## Cs2BaCd2S4 [C2/m]
SevenNet-0 (machine-learned potential) results
remark: without LO-TO splitting
top zone-centre optical mode: 261 cm-1

## PbZnCdSe4 [No. 82]
PET-OMat-S (machine-learned potential) results
remark: without LO-TO splitting
top zone-centre optical mode: 192 cm-1

## Mn3CdSe2Te2 [No. 160]
MACE-MPA-0 (machine-learned potential) results
remark: not the ground state; without LO-TO splitting
top zone-centre optical mode: 216 cm-1

## Pt2Rh3 [No. 166]
SevenNet-l3i5 (machine-learned potential) results
remark: without LO-TO splitting
top zone-centre optical mode: 240 cm-1

## Zn2SnMg2Se5 [I4mm]
MACE-MPA-0 (machine-learned potential) results
remark: without LO-TO splitting
top zone-centre optical mode: 214 cm-1

## magnesium iron hydride [No. 225], +4.5% [110]/[001] shear strain
DFT-r2SCAN results
remark: without LO-TO splitting
top zone-centre optical mode: 1983 cm-1
measured: unstrained Mg2FeH6 (Fm-3m): highest zone-centre phonon 1873 cm⁻¹ (Raman and inelastic neutron scattering)

## HgZn4S3Se2 [I-4m2]
Stillinger-Weber (force field) results
remark: without LO-TO splitting
top zone-centre optical mode: 456 cm-1

## GeSiO3 [No. 13]
DFT-PBEsol results
remark: without LO-TO splitting
top zone-centre optical mode: 1165 cm-1

## Al4CoCr3 [No. 123]
PET-OMat-S (machine-learned potential) results
remark: without LO-TO splitting
top zone-centre optical mode: 360 cm-1

## PbGeAs2 [Fdd2]
PET-OMat-S (machine-learned potential) results
remark: doubtful: it relaxed to a cell whose proportions differ from the given one's by over 8%; without LO-TO splitting
top zone-centre optical mode: 235 cm-1

## Ag7Ge [No. 225]
PET-OMAD-S (machine-learned potential) results
remark: without LO-TO splitting
top zone-centre optical mode: 181 cm-1

## Na2AgPd3Al4 [P-4m2]
PET-OMAD-S (machine-learned potential) results
remark: doubtful: it relaxed to a cell whose proportions differ from the given one's by over 8%; without LO-TO splitting
top zone-centre optical mode: 323 cm-1

## In2SnGeGa2S6 [No. 38]
PET-OMat-S (machine-learned potential) results
remark: without LO-TO splitting
top zone-centre optical mode: 220 cm-1

## TiZr3HfO10 [No. 160]
SevenNet-0 (machine-learned potential) results
remark: without LO-TO splitting
top zone-centre optical mode: 669 cm-1

## PbSn3Pd2 [No. 224]
PET-OMat-S (machine-learned potential) results
remark: without LO-TO splitting
top zone-centre optical mode: 142 cm-1

## NbZr4N4 [No. 87]
DFT-PBEsol results
remark: without LO-TO splitting
top zone-centre optical mode: 583 cm-1

## SnPt3Y3 [No. 63]
DFT-r2SCAN results
remark: doubtful: it relaxed to a cell whose proportions differ from the given one's by over 8%; without LO-TO splitting
top zone-centre optical mode: 180 cm-1

## SnSiMn6Ge4 [P6/mmm]
MACE-MPA-0 (machine-learned potential) results
remark: without LO-TO splitting
top zone-centre optical mode: 237 cm-1

## Pb2SrTe3 [No. 164]
DFT-PBEsol results
remark: without LO-TO splitting
top zone-centre optical mode: 136 cm-1

## In5AsSb4 [No. 82]
SevenNet-0+D3(BJ) (machine-learned potential) results
remark: without LO-TO splitting
top zone-centre optical mode: 191 cm-1

## Al2HgPo4 [No. 82]
PET-MAD-S 1.6+D3(BJ) (machine-learned potential) results
remark: without LO-TO splitting
top zone-centre optical mode: 312 cm-1

## NpCu4O5 [No. 87]
DFT-PBEsol results
remark: without LO-TO splitting
top zone-centre optical mode: 472 cm-1

## BaAs2F8 [No. 12]
PET-MAD-S 1.6+D3(BJ) (machine-learned potential) results
remark: without LO-TO splitting
top zone-centre optical mode: 675 cm-1

## UAs [P63/mmc]
DFT (LDA) results
remark: without LO-TO splitting
top zone-centre optical mode: 209 cm-1

## Ta2Ba3NaO9 [No. 164]
MACE-MPA-0 (machine-learned potential) results
remark: without LO-TO splitting
top zone-centre optical mode: 777 cm-1

## Ni2CoPtB4 [No. 6]
PET-OMat-S (machine-learned potential) results
remark: without LO-TO splitting
top zone-centre optical mode: 706 cm-1

## Zr3In2Ga [P4/mmm]
DFT-PBEsol results
remark: without LO-TO splitting
top zone-centre optical mode: 218 cm-1

## GaAlAu2Se4 [No. 82]
PET-OMAD-S (machine-learned potential) results
remark: without LO-TO splitting
top zone-centre optical mode: 328 cm-1

## Sn2LaKO6 [No. 123]
MACE-MPA-0 (machine-learned potential) results
remark: without LO-TO splitting
top zone-centre optical mode: 704 cm-1

## C14H30Cl2N4O8 [No. 1], P = 2 GPa
PET-MAD-S 1.6+D3(BJ) (machine-learned potential) results
remark: without LO-TO splitting
top zone-centre optical mode: 3484 cm-1

## Na2MgH4 [I4/mmm]
DFT-r2SCAN results
remark: without LO-TO splitting
top zone-centre optical mode: 1523 cm-1

## Zn2CsI5 [No. 5]
PET-OMat-S (machine-learned potential) results
remark: without LO-TO splitting
top zone-centre optical mode: 197 cm-1